## Cu₄Ti₃ [I4/mmm, tetragonal], +1% equibiaxial strain in (001)
r2SCAN+D3(BJ)-ATM results
density of electronic states g(E) within roughly 0.2 eV on either side of the Fermi level: 0.398 states/eV per atom
spin polarisation of the electronic states near the Fermi level: -6.50 %
max. atomic spin moment ms: 0.377 μ_B
expt.: unstrained Cu4Ti3 (I4/mmm): ordered moment 0.17 μB (single crystal, for Ti, 5 K, single-crystal neutron diffraction)

## Ge₂C [I-4m2, tetragonal]
vdW-DF-cx results
density of electronic states g(E) within roughly 0.2 eV on either side of the Fermi level: 0.047 states/eV per atom

## Ga₃Cu₂La [P6/mmm, hexagonal], +1.6% equibiaxial strain in (10-10)
optB88-vdW results
density of electronic states g(E) within roughly 0.2 eV on either side of the Fermi level: 0.334 states/eV per atom
strain energy Es: 4.074 meV atom⁻¹
average in-plane stress (tensile positive): 2.282 GPa

## NiCuTe [F-43m], at 10 GPa
TM results
density of electronic states g(E) within roughly 0.2 eV on either side of the Fermi level: 0.441 states/eV per atom
average band velocity magnitude at EF: 6.913 10⁵ m/s

## SnPt₂Sr₂ [Immm, orthorhombic]
rev-vdW-DF2 results
density of electronic states g(E) within roughly 0.2 eV on either side of the Fermi level: 0.562 states/eV per atom

## Ru₄MoTi₃ [P4/mmm, tetragonal]
r2SCAN+SOC results
density of electronic states g(E) within roughly 0.2 eV on either side of the Fermi level: 0.509 states/eV per atom

## Ga₂PtRh₃ [P2/m, monoclinic], +3% equibiaxial strain in (001)
DFT (r2SCAN) results
density of electronic states g(E) within roughly 0.2 eV on either side of the Fermi level: 0.703 states/eV per atom
strain energy Es: 25.41 meV atom⁻¹
average in-plane stress (tensile positive): 8.955 GPa

## Ta₂ZrC [P6₃/mmc, hexagonal]
SCAN+rVV10 results
density of electronic states g(E) within roughly 0.2 eV on either side of the Fermi level: 0.925 states/eV per atom

## GaAu₂BaGe [I-4m2, tetragonal], -1.5% equibiaxial strain in (110)
rev-vdW-DF2 results
density of electronic states g(E) within roughly 0.2 eV on either side of the Fermi level: 0.467 states/eV per atom
strain energy Es: 2.113 meV atom⁻¹
average in-plane stress (tensile positive): -0.974 GPa

## Nb3Au2 [I4/mmm], -1.5% uniaxial strain along [100]
OFR2 results
density of electronic states g(E) within roughly 0.2 eV on either side of the Fermi level: 0.679 states/eV per atom
strain energy Es: 1.877 meV atom⁻¹
σ (uniaxial, tension positive): -2.025 GPa

## AuCu7 [Fm-3m]
hybrid DFT (HSE06) results
density of electronic states g(E) within roughly 0.2 eV on either side of the Fermi level: 0.252 states/eV per atom

## Zn₃AuPd₂ [P4/mmm, tetragonal], +1% equibiaxial strain in (001)
revTPSS results
density of electronic states g(E) within roughly 0.2 eV on either side of the Fermi level: 0.318 states/eV per atom

## Sn₄SiGe₅ [R3m, rhombohedral]
BEEF-vdW results
density of electronic states g(E) within roughly 0.2 eV on either side of the Fermi level: 0.104 states/eV per atom

## VWSiGe [Pmm2, orthorhombic], in the unit cell of WTiSiGe
hybrid DFT (HSE06) results
density of electronic states g(E) within roughly 0.2 eV on either side of the Fermi level: 0.499 states/eV per atom

## ZnTi₂Ge₃ [Amm2, orthorhombic], -2% equibiaxial strain in (100)
TASK results
density of electronic states g(E) within roughly 0.2 eV on either side of the Fermi level: 0.437 states/eV per atom

## BaIr2B2 [Fddd]
DFT-PBEsol results
density of electronic states g(E) within roughly 0.2 eV on either side of the Fermi level: 0.222 states/eV per atom
G_Hill: 71.88 GPa
isotropic Young's modulus in the Voigt–Reuss–Hill (VRH) scheme: 188.7 GPa
ν_VRH: 0.313
longitudinal wave speed cL in a polycrystal: 4.799 km/s
transverse elastic wave velocity in the polycrystal: 2.505 km/s